DFT results

With LDA, we obtain for monoclinic Au4Cr (C2/m) (biaxial ε_∥ = +1.5%, (001) plane) a density of states within about 0.4 eV of the Fermi level of 0.530 states/eV per atom and a largest spin moment on one atom of 3.388 μB. Measurements on unstrained Au4Cr (Au4X structure, I4/m) find an ordered moment of 3.2 μB (for Cr, literature magnetic measurement).

With r2SCAN, we obtain for monoclinic AlGaSe4Y6 (C2/m) (biaxial ε_∥ = +0.5%, (001) plane) a density of states within about 0.4 eV of the Fermi level of 0.242 states/eV per atom, an energy relative to the unstrained cell of 0.466 meV/atom and a mean in-plane stress, positive in tension of 0.569 GPa.

Calculations on tetragonal BaMn2OSb2 (P4/mmm) (cell parameters taken from BaMn2As2O) with AM05+U+SOC yield a density of states within about 0.4 eV of the Fermi level of 0.382 states/eV per atom, a largest spin moment on one atom of 4.019 μB and a largest orbital moment on one atom, in size of 0.008 μB.

Calculations on monoclinic Cu8NbTaTi2 (C2/m) (biaxial ε_∥ = +2%, (010) plane) with r2SCAN+SOC yield a density of states within about 0.4 eV of the Fermi level of 0.421 states/eV per atom.

With HSE06, we obtain for TaSi5C6 (P3m1) a density of states within about 0.4 eV of the Fermi level of 0.130 states/eV per atom.

With HSE06, we obtain for Ir2Cu2Pd (C2/m) a density of states within about 0.4 eV of the Fermi level of 0.537 states/eV per atom, a highest zone-centre vibration of the computed cell of 250.8 cm⁻¹ and an energy of mixing from Ir2Pd3 and Ir2Cu3 in the R-3m structure of -52.92 meV/atom.

With rVV10+SOC, we obtain for trigonal S7Sn3TeV (P3m1) a density of states within about 0.4 eV of the Fermi level of 0.269 states/eV per atom, a largest spin moment on one atom of 1.356 μB and a largest orbital moment on one atom, in size of 0.025 μB.

Calculations on orthorhombic Al6CoIr2Ti3 (Cmmm) (external pressure of 20 GPa) with r2SCAN yield a density of states within about 0.4 eV of the Fermi level of 0.542 states/eV per atom.

With PBEsol, we obtain for rhombohedral ordered Mg0.75Cd0.25Ge2 (R-3m) a density of states within about 0.4 eV of the Fermi level of 0.267 states/eV per atom, a shear modulus (Hill average) of 22.47 GPa, a Young's modulus (Hill average) of 59.34 GPa, an elastic constant C11 of 98.72 GPa, an elastic constant C12 of 32.41 GPa and an elastic constant C13 of 38.40 GPa.

With r2SCAN+SOC, we obtain for Rh10SnPb (C2/m) (+2% uniaxial strain along [100]) a density of states within about 0.4 eV of the Fermi level of 1.200 states/eV per atom, an energy relative to the unstrained cell of 3.789 meV/atom and a uniaxial stress, positive in tension of 3.890 GPa.

With HSE06, we obtain for tetragonal AlInSc3Zn (I4/mmm) a density of states within about 0.4 eV of the Fermi level of 0.424 states/eV per atom, a highest zone-centre vibration of the computed cell of 290.2 cm⁻¹ and an energy of mixing from Sc3ZnAl2 and Sc3ZnIn2 in the P4/mmm structure of 15.01 meV/atom.

With HSE06, we obtain for La4NiPt3Si4 (C2) (at 0.5 GPa) a density of states within about 0.4 eV of the Fermi level of 0.509 states/eV per atom.

Calculations on Ba3Sc2ZrO9 (P-3m1) (+1.5% biaxial strain in the (11-20) plane) with HSE06 yield a density of states within about 0.4 eV of the Fermi level of 0.590 states/eV per atom, an energy relative to the unstrained cell of 4.824 meV/atom and a mean in-plane stress, positive in tension of 3.394 GPa.

Calculations on hexagonal close-packed osmium with LAK (remark: doubtful) yield a density of states within about 0.4 eV of the Fermi level of 0.531 states/eV per atom.

Calculations on tetragonal Cl4Cs2FZn (P4/mmm) with HSE03 yield a density of states within about 0.4 eV of the Fermi level of 0.867 states/eV per atom and a highest zone-centre vibration of the computed cell of 227.2 cm⁻¹.

With PBEsol, we obtain for B2 ruthenium monosilicide a density of states within about 0.4 eV of the Fermi level of 0.162 states/eV per atom, a shear modulus (Hill average) of 124.6 GPa, a Young's modulus (Hill average) of 325.4 GPa, an elastic constant C11 of 550.0 GPa, an elastic constant C12 of 144.4 GPa and an elastic constant C44 of 88.94 GPa.